Calculated properties

| crystal | space group | functional | volume [Å³ per atom] | experimental value |
|---|---|---|---|---|
| O2Ti | Pna2_1 | PET-OMAD-S (machine-learned potential) | 24.1 | O2Ti (P42/mnm): volume = 10.39 Å³/atom (300 K, diffraction) |
| BiS2 | P-1 | PET-OMAD-S (machine-learned potential) | 25.8 | - |